Simulation summary

Q: What does SevenNet-0 (machine-learned potential) give for double perovskite NbScBa2O6?
A: The energy of formation is -3.1 eV/atom.

Task: estimate the DFT-PBEsol result for orthorhombic InPO4 (Cmmm, No. 65).
Answer: energy of formation -1.7 eV/atom

Task: estimate the DFT (LDA) result for hexagonal Mg2RbCsCl6 (P-6m2, No. 187).
Answer: energy of formation -2.1 eV/atom

Q: What does DFT-PBEsol give for orthorhombic In4PNSb2 (Pmm2, No. 25)?
A: The energy of formation is 0.1 eV/atom.

Q: What does DFT-PBEsol give for trigonal GaAlCu2O4 (P-3m1, No. 164)?
A: The energy of formation is -1.8 eV/atom.

Task: estimate the DFT-PBEsol result for orthorhombic AgYLiP2 (Pmmm, No. 47).
Answer: energy of formation -0.7 eV/atom

Task: estimate the r²SCAN+rVV10 result for trigonal HfWSe4 (P3m1, No. 156).
Answer: energy of formation -0.9 eV/atom

Q: What does DFT-PBEsol give for tetragonal NdBC (I4mm, No. 107)?
A: The energy of formation is 0.2 eV/atom.

Q: What does DFT-r2SCAN give for trigonal GeBi2In2Te7 (P-3m1, No. 164) (remark: doubtful: it includes the strain energy of another functional's geometry)?
A: The energy of formation is -0.2 eV/atom.

Q: What does PET-MAD-S 1.6 (machine-learned potential) give for monoclinic HfSi2N4 (Pm, No. 6)?
A: The energy of formation is -1.3 eV/atom.

Task: estimate the DFT-PBEsol result for In3Ga2P2As3 (R3m).
Answer: energy of formation -0.2 eV/atom

Task: estimate the DFT-PBEsol result for HfP2S6 (Fdd2).
Answer: energy of formation -0.7 eV/atom

Task: estimate the DFT-PBE result for monoclinic Sc3Y2N5 (C2/m, No. 12).
Answer: energy of formation -1.8 eV/atom

Q: What does DFT-PBE give for trigonal GeBi3SbTe7 (P3m1, No. 156) (remark: doubtful: it includes the strain energy of another functional's geometry)?
A: The energy of formation is -0.2 eV/atom.

Q: What does PET-OMat-S (machine-learned potential) give for orthorhombic Ni6PtMn (Pmm2, No. 25)?
A: The energy of formation is -0.1 eV/atom.

Q: What does PET-OMat-S (machine-learned potential) give for trigonal Zr4SeTe7 (P3m1, No. 156) (remark: doubtful: it includes the strain energy of another functional's geometry)?
A: The energy of formation is -0.8 eV/atom.

Task: estimate the PET-MAD-S 1.6 (machine-learned potential) result for trigonal MoTiC (P31m, No. 157).
Answer: energy of formation -0.6 eV/atom

Task: estimate the DFT-PBEsol result for Hf2ZrCN2 (C2) (remark: doubtful: it includes the strain energy of another functional's geometry).
Answer: energy of formation -1.7 eV/atom

Task: estimate the MACE-MPA-0 (machine-learned potential) result for tetragonal InMn2CuTe4 (I-42m, No. 121).
Answer: energy of formation -0.2 eV/atom

Q: What does DFT (LDA) give for hexagonal CoRu2Mo (P-6m2, No. 187) (remark: doubtful: it includes the strain energy of another functional's geometry)?
A: The energy of formation is 0.1 eV/atom.

Task: estimate the DFT-PBE result for trigonal Ti2Si3C5 (P3m1, No. 156).
Answer: energy of formation -0.2 eV/atom

Q: What does DFT-PBE give for La3Ta2N3O4 (I-4m2) (remark: doubtful: it includes the strain energy of another functional's geometry)?
A: The energy of formation is -2.4 eV/atom.

Task: estimate the MACE-MPA-0 (machine-learned potential) result for RuNiCu2 (R3m).
Answer: energy of formation 0.1 eV/atom

As measured, ZnSiO3 (phase not stated) has a formation enthalpy of -1260 kJ/mol (298 K).
Task: estimate the PW91 result for rhombohedral ZnSiO3 (R32, No. 155) (remark: doubtful: it includes the strain energy of another functional's geometry).
Answer: energy of formation -2.0 eV/atom

Q: What does PET-OMat-S (machine-learned potential) give for rhombohedral Cd3Hg2S2Se3 (R3m, No. 160)?
A: The energy of formation is -0.4 eV/atom.

As measured, Cu2GeSe3 (Cc) has a formation enthalpy of -170 kJ/mol (at 298 K, by electromotive force measurements).
Task: estimate the DFT-PBEsol result for monoclinic Cu2GeSe3 (Cm, No. 8).
Answer: energy of formation -0.2 eV/atom

Q: What does PW91 give for tetragonal InTl2SbS4 (P-42c, No. 112) (remark: doubtful: it includes the strain energy of another functional's geometry)?
A: The energy of formation is -0.2 eV/atom.

Task: estimate the DFT-r2SCAN result for rhombohedral ReSSe (R3m, No. 160) (remark: doubtful: it includes the strain energy of another functional's geometry).
Answer: energy of formation -0.2 eV/atom

Task: estimate the MACE-MPA-0 (machine-learned potential) result for tetragonal AlRh2Ti (P4/mmm, No. 123).
Answer: energy of formation -0.9 eV/atom

Task: estimate the MACE-MPA-0 (machine-learned potential) result for rhombohedral AlBi2ScO6 (R-3, No. 148).
Answer: energy of formation -2.3 eV/atom

Q: What does DFT-PBE give for orthorhombic NbTaS5 (Amm2, No. 38)?
A: The energy of formation is -0.6 eV/atom.

Q: What does LAK give for trigonal Al3Ni2Rh (P-3m1, No. 164)?
A: The energy of formation is -0.7 eV/atom.